hexagonal W<sub>5</sub>ReC<sub>6</sub> [P-62m, no. 189], (10-10) face by r²SCAN => surface energy 3.98 J/m2
trigonal KSc<sub>2</sub>Te<sub>3</sub> [P-3m1, no. 164] by r2SCAN+rVV10 => formation energy -1.43 eV/atom
stalderite (TlCuZn<sub>2</sub>As<sub>2</sub>S<sub>6</sub>) by r²SCAN => density 4.67 g/cm³, energy above competing phases 28 meV/atom, cohesive energy 3.20 eV/atom
alpha-aluminium oxide, temperature: 300 by HSE06 => lattice thermal conductivity along c at 300 K by the Boltzmann equation in HSE06 38.58 W/(m K); vs experiment: thermal conductivity = 35 W/(m K) (sapphire, single crystal, along c, 311 K, high vacuum apparatus)
cubic CuAuBe<sub>2</sub> [Fm-3m, no. 225] by r²SCAN => density 10.34 g/cm³, energy above competing phases 15 meV/atom, cohesive energy 3.86 eV/atom, states at Fermi level 0.23 per eV per atom
tetragonal Ca<sub>4</sub>AgO<sub>5</sub> [I4/m, no. 87] by r²SCAN (remark: the magnetic order is undecided) => net magnetic moment 0.02 μB/atom
MgCo6GaGe5 [P-6m2] by r²SCAN => density 7.91 g/cm³, energy above competing phases 52 meV/atom, cohesive energy 4.11 eV/atom, states at Fermi level 0.29 per eV per atom
tetragonal BaBi<sub>3</sub>O<sub>4</sub>SeI [P4/nmm, no. 129], gap: own, wavelength: 248, period: 100, width: 30, height: 150 by r2SCAN with the gap of VASP's r2SCAN, with independent particles => film's refractive index n at 248 nm 2.49, film's extinction coefficient k at 248 nm 1.82
orthorhombic Sr<sub>6</sub>PbFe<sub>4</sub>O<sub>10</sub>Br<sub>4</sub>Cl<sub>2</sub> [Pmm2, no. 25] by HSE06 (remark: without spin-orbit coupling) => complexity factor of the holes in HSE06 1.3, hole mass in HSE06, in the lightest direction 0.67 mₑ, least vertical distance from the holes' band to the next, near its edge, in HSE06 0.37 eV, assured complexity factor of the holes in HSE06 1.3, assured density-of-states mass of the holes in HSE06 1.63 mₑ
CsMnGaF7 [C2], (20-1) surface by r²SCAN => surface energy 0.43 J/m2
orthorhombic LiAlSiS<sub>4</sub> [C222<sub>1</sub>, no. 20] by r2SCAN+rVV10 => calculated band gap 3.24 eV
monoclinic Cs<sub>2</sub>In<sub>2</sub>TeS<sub>3</sub> [Cm, no. 8] by Meep, on r2SCAN+rVV10 with the gap of HSE06 => wire-grid extinction ratio at 193 nm 31.2 dB, wire-grid transmittance at 193 nm 27 %
monoclinic HgGaAlSiAs<sub>4</sub> [Pc, no. 7] by r2SCAN+rVV10 => density 5.61 g/cm³, energy above competing phases 31 meV/atom, cohesive energy 3.34 eV/atom
tetragonal SrDyAlO<sub>4</sub> [I4mm, no. 107] by r²SCAN => volume 11.8 Å³/atom
rhombohedral NiMnO<sub>3</sub> [R3c, no. 161] by r2SCAN+U => free path beyond which half of the heat is carried at 300 K by the Boltzmann equation in r2SCAN+U 86.8 nm, share of the heat-carrying phonons' scattering that is by four-phonon collisions at 300 K by the Boltzmann equation in r2SCAN+U 2.0 %
trigonal Ga<sub>2</sub>Si<sub>2</sub>As<sub>2</sub>TeSe [P3m1, no. 156] by HSE06 => calculated band gap 0.98 eV
Sc6O5 [C2/m] by anisotropic Eliashberg theory in PBEsol => superconducting temperature by anisotropic Eliashberg theory 2.3 K
rhombohedral K<sub>3</sub>O [R-3c, no. 167], spin-orbit: if heavy by r²SCAN => resistivity at 300 K of a square wire 8 nm wide in r2SCAN, with any correction for spin-orbit coupling 60.3 μΩ cm
Mo2AlGe3 [C2] by r²SCAN => density 8.04 g/cm³, energy above competing phases 59 meV/atom, cohesive energy 4.56 eV/atom, states at Fermi level 0.44 per eV per atom
cubic Rh<sub>3</sub>AgIn<sub>4</sub> [Im-3m, no. 229] by r2SCAN+rVV10 => density 10.77 g/cm³, cohesive energy 4.26 eV/atom, states at Fermi level 0.554 per eV per atom
CdMnO3 [Pnma], (121) surface by r2SCAN+U => surface energy 1.14 J/m2
NaRhGeO4 [P21/m] by r²SCAN => formation energy -1.59 eV/atom
hexagonal barium metastannate [P6<sub>3</sub>/mmc, no. 194] by HSE06 => calculated band gap 3.59 eV; vs experiment: BaSnO3 (cubic perovskite, Pm-3m): band gap = 3.17 eV (single crystal, 5 K, optical absorption)
Bi5Te4 [P-3m1], start: r²SCAN by G0W0 from r2SCAN => lifetime of electrons at 2 eV by G0W0 6.8 fs, inelastic mean free path of electrons at 2 eV by G0W0 4.7 nm, lifetime of holes at 2 eV by G0W0 13.7 fs, inelastic mean free path of holes at 2 eV by G0W0 8.7 nm, inelastic mean free path of electrons at 5 eV by G0W0 2.3 nm